Mg2SnGeO6 in R3 | GW (G0W0@PBEsol) | theoretical minimum vertical band gap 5.046 eV
CdZnGeO4 in Imma | HSE06@PBE | theoretical minimum vertical band gap 2.237 eV
Al2PAs in P-4m2, +1.5% shear strain between [001] and [110] | GW (G0W0@PBE) | theoretical minimum vertical band gap 2.068 eV
NaLiNb2O6 in R3, at 12 GPa | RPBE | theoretical minimum vertical band gap 3.328 eV
SiO2 in Ima2, -0.8% biaxial strain in the (001) plane | WC | theoretical minimum vertical band gap 6.050 eV [observed: unstrained SiO2 (P42/mnm): optical gap 8.75 eV (single crystal, 290 K, optical absorption threshold)]
baddeleyite titania, +3% biaxial strain in the (100) plane, other dimensions held | hybrid DFT (HSE06) | theoretical minimum vertical band gap 3.861 eV [observed: unstrained TiO2 (anatase, I41/amd): smallest direct gap 3.5 eV]
W3MoO12 in P4, -1% biaxial strain in the (100) plane | PBE0@PBE | theoretical minimum vertical band gap 3.032 eV
Na3LiNb4O12 in C2 | r2SCAN+D3(BJ)-ATM | theoretical minimum vertical band gap 4.350 eV